{"compound": "ordered Cd0.6Zn0.4S", "space_group": "I4/mmm", "system": "on the lattice of Mg3Zn2S5", "method": "GGA-PBEsol", "remark": "without LO-TO splitting", "top zone-centre optical mode [cm^-1]": 325}
{"compound": "ScAg2Cd", "space_group": "Fm-3m", "method": "r²SCAN", "remark": "without LO-TO splitting", "top zone-centre optical mode [cm^-1]": 201}
{"compound": "2H-SiC", "system": "+0.75% biaxial strain in the (0001) plane", "method": "GGA-PBEsol", "remark": "without LO-TO splitting", "top zone-centre optical mode [cm^-1]": 820, "experiment": "unstrained SiC (3-layer polytype, F-43m): highest zone-centre phonon = 795 cm⁻¹ (Raman)"}
{"compound": "ordered Ge0.75Si0.25O2", "space_group": "Cmmm", "system": "+1.5% biaxial strain in the (100) plane, other dimensions held", "method": "GGA-PBE", "remark": "without LO-TO splitting", "top zone-centre optical mode [cm^-1]": 784}
{"compound": "B2 AuMn", "space_group": "Pm-3m", "method": "GGA-PBE", "remark": "not the ground state; without LO-TO splitting", "top zone-centre optical mode [cm^-1]": 162}
{"compound": "Pd3Mg3Al2", "space_group": "Pmm2", "method": "PET-OMat-S (machine-learned potential)", "remark": "without LO-TO splitting", "top zone-centre optical mode [cm^-1]": 344}
{"compound": "MnCu2Al Heusler alloy", "space_group": "Fm-3m", "method": "GGA-PBEsol", "remark": "without LO-TO splitting", "top zone-centre optical mode [cm^-1]": 291}
{"compound": "tiemannite (HgSe)", "system": "at 2 GPa", "method": "Stillinger-Weber (force field)", "remark": "without LO-TO splitting", "top zone-centre optical mode [cm^-1]": 224, "experiment": "HgSe (F-43m) at ambient pressure: highest zone-centre phonon = 133 cm⁻¹ (90 K, Raman scattering)"}
{"compound": "BaZrO2Se", "space_group": "P4/mmm", "system": "at 2.5 GPa", "method": "r²SCAN", "remark": "without LO-TO splitting", "top zone-centre optical mode [cm^-1]": 346}
{"compound": "4H-ZnS", "system": "-2.25% biaxial strain in the (0001) plane, other dimensions held", "method": "Stillinger-Weber (force field)", "remark": "without LO-TO splitting", "top zone-centre optical mode [cm^-1]": 496, "experiment": "unstrained ZnS (F-43m): highest zone-centre phonon = 277 cm⁻¹ (Raman scattering at room temperature)"}
{"compound": "rock-salt PbSe", "space_group": "Fm-3m", "system": "+1.6% uniaxial strain along [110], other dimensions held", "method": "GGA-PBEsol", "remark": "without LO-TO splitting", "top zone-centre optical mode [cm^-1]": 50, "experiment": "unstrained PbSe (Fm-3m): zone-centre TO phonon = 44 cm⁻¹ (300 K)"}
{"compound": "Ga5AlNAs5", "space_group": "Pm", "method": "PET-OMat-S (machine-learned potential)", "remark": "without LO-TO splitting", "top zone-centre optical mode [cm^-1]": 483}
{"compound": "AlB5As6", "space_group": "P-62m", "method": "rVV10", "remark": "without LO-TO splitting", "top zone-centre optical mode [cm^-1]": 829}
{"compound": "TaZrTi2N4", "space_group": "C2/m", "method": "SevenNet-l3i5 (machine-learned potential)", "remark": "without LO-TO splitting", "top zone-centre optical mode [cm^-1]": 572}
{"compound": "Al3PAsSb", "space_group": "P3m1", "system": "+1% uniaxial strain along [11-20]", "method": "PET-OMAD-S+D3(BJ) (machine-learned potential)", "remark": "without LO-TO splitting", "top zone-centre optical mode [cm^-1]": 430}
{"compound": "alpha-quartz SiO2", "space_group": "P3121", "method": "non-SCC DFTB (tight binding)", "remark": "without LO-TO splitting", "top zone-centre optical mode [cm^-1]": 1178, "experiment": "highest zone-centre phonon = 1157 cm⁻¹ (1.5 K, infrared reflectivity fit)"}